Relaxed structures from a DFT study of Si (Fd-3m) with Be on 3.12% of the Si sites (1.5×10²¹ cm⁻³); periodic array of neutral dopants, at the undoped r2SCAN lattice

They can include metastable forms, forms that only their symmetry keeps from distorting, and reference structures, such as a clean host or a free molecule. Many lattices were held, and may come from another functional.

A doped cell (BeSi31), relaxed in r2SCAN on the undoped crystal's lattice:
{"group": "I-43m", "cell": {"a": 10.889}, "sites": [["Be", "2a", 0, 0, 0], ["Si", "6b", 0, 0, 0.5], ["Si", "8c", 0.1192, 0.1192, 0.8808], ["Si", "24g", 0.0014, 0.2485, 0.7515], ["Si", "24g", 0.1251, 0.1251, 0.3741]]}
